Calculated properties

Ir1 Ru3 (P6$_3$/mmc)
functional: PET-OMat-S (machine-learned potential)
V/N: 13.9 Å^3/atom

Ge3 Si1 Sn4 (R3m)
functional: optB88-vdW
V/N: 29.8 Å^3/atom

Ca1 N4 Sr1 (C2)
functional: r2SCAN
V/N: 14.0 Å^3/atom

Ca4Cu3AuGa2 (Cm), +1% biaxial strain in the (001) plane
functional: HSE06
V/N: 22.2 Å^3/atom

Be3 Fe1 (P4/mmm), ε_[110] = -1.6%, uniaxial
functional: PBEsol
remark: not the ground state
V/N: 8.2 Å^3/atom

Ca2AuAg (Fm-3m)
functional: r2SCAN+SOC
V/N: 23.9 Å^3/atom

Ag4 Ga4 Sc1 Zr3 (C2/m)
functional: r2SCAN
V/N: 18.3 Å^3/atom

Al1 Au1 (P4/nmm)
functional: r2SCAN
V/N: 16.7 Å^3/atom

Cd1 O6 Pb2 Te1 (Fm$\bar{3}$m)
functional: HSE06
V/N: 14.1 Å^3/atom

Na2CaSnCl6 (R3)
functional: PET-OMAD-S (machine-learned potential)
V/N: 26.7 Å^3/atom

Pb1 S2 Sn1 (R3m)
functional: r2SCAN
V/N: 27.0 Å^3/atom

Nb2 Ni1 (Fmmm)
functional: PBEsol
V/N: 15.1 Å^3/atom

CsRbLi2TiSe4 (P2)
functional: r2SCAN+D3(BJ)
V/N: 28.8 Å^3/atom

Ba1 Cu1 Sr1 (I4mm)
functional: r2SCAN+rVV10
V/N: 36.7 Å^3/atom

Al2 In1 N1 P2 (Cm)
functional: LDA
V/N: 17.5 Å^3/atom

Ga4 Mn1 (Im$\bar{3}$m), (001) plane strained biaxially by -1%
functional: PET-OMat-S (machine-learned potential)
V/N: 17.5 Å^3/atom

Ge6 Si1 Sn1 (P3m1), under 1.5 GPa
functional: N12
V/N: 23.2 Å^3/atom

La2 O2 Se1 (P$\bar{3}$m1), under 2 GPa
functional: HSEsol
V/N: 19.7 Å^3/atom
observed: La2 O2 Se1 (P-3m1) at ambient pressure: volume 20.44 Å³/atom (diffraction)

O2 Sr1 Zn1 (P4/mmm)
functional: SCAN
V/N: 13.8 Å^3/atom
observed: O2 Sr1 Zn1 (Pnma): volume 13.90 Å³/atom (diffraction)

Ge7 Pb1 (I$\bar{4}$2m)
functional: PBEsol
V/N: 24.8 Å^3/atom

Cr2 Ta3 (R$\bar{3}$m)
functional: LDA
V/N: 14.7 Å^3/atom

PdAu7 (Fm-3m)
functional: MS-PBEl
V/N: 16.7 Å^3/atom

Au1 La1 S1 Sr1 Te2 (Cmcm), (001) plane strained biaxially by -1.6%
functional: PET-OMat-S (machine-learned potential)
V/N: 28.9 Å^3/atom

YSbO2F2 (P-4m2)
functional: SevenNet-0 (machine-learned potential)
V/N: 14.0 Å^3/atom